Simulation summary

r2SCAN predicts that interstitial H in Pd3As (I-4) has a single-atom hydrogen binding energy in the host of 0.18 eV, an effective volume of one added hydrogen atom of 3.6 Å³ and a change in total magnetization of the cell upon insertion of one H atom of 0.00 μ_B.

RPBE predicts that Ga3Ni2Sr3 (C2/m) (remark: −1.43 eV on another face) has an energy of adsorption of OH (GGA-RPBE) of -1.98 eV.

PBEsol predicts that AlZr3C (Cmcm) has a formation energy from the elements of -0.63 eV/atom.

r2SCAN predicts that Mn6UGe6 (P6/mmm) has a mean energy for a set of vacant lattice sites of 1.43 eV.

HSE06 gives Be2GeSiN4 (Pc) a theoretical band gap Eg of 6.07 eV.

r2SCAN+U gives vanadium dioxide(M1) a D_calc of 4.64 g/cc. When it is measured, the density is 4.65 g/cm³ (monoclinic, X-ray density).

HSE06 predicts that Ga2MgGeN4 (I-42m) has a minimum direct CB1–CB2 splitting near the CBM (HSE06, up to 5 eV) of 0.99 eV.

r2SCAN+rVV10 gives GaCd2CuTe4 (I-4) a D_calc of 5.91 g/cc, a signed distance to the hull of all other phases (positive above) of 12 meV per atom and an E_coh of 2.89 eV/atom.

HSE06 predicts that BeCu2SiTe4 (I-4) has a theoretical smallest direct band-gap energy Eg,dir of 1.68 eV.

r2SCAN predicts that L12 NiPt3 (Pm-3m) has a compression modulus of 254 GPa.

r2SCAN gives GaCaN (P4/nmm) a formation energy from the elements of -0.86 eV/atom.

r2SCAN predicts that Ga3Hf10Sb3 (Fmm2) has a cell volume per atom of 20.3 Å³/atom.

r2SCAN+D4 predicts that β-tellurium dioxide has a cell volume per atom of 15.4 Å³/atom. Experiment gives TeO2 (Pbca) a volume of 15.36 Å³/atom (diffraction).

r2SCAN gives Rh5Ru4 (R-3m) a formation energy from the elements of 0.00 eV/atom.

r2SCAN+rVV10 predicts that the (211) surface of LuRh3C (Pm-3m) has a γ_surf of 2.48 J/m2.

r2SCAN+rVV10 predicts that Cu2K2Te5 (Cmcm) has a D_calc of 5.37 g/cc, a signed distance to the hull of all other phases (positive above) of 7 meV per atom, an E_coh of 3.02 eV/atom and a D(EF) of 0.07 per eV per atom.